Sb2Pb2O7 (space group Fd-3m), under uniaxial strain of +1% in the [110] direction
functional: PET-OMAD-S (machine-learned potential)
volume: 14 Å³ per atom
observed: unstrained Sb2Pb2O7 (Fd-3m): volume 12.78 Å³/atom (diffraction)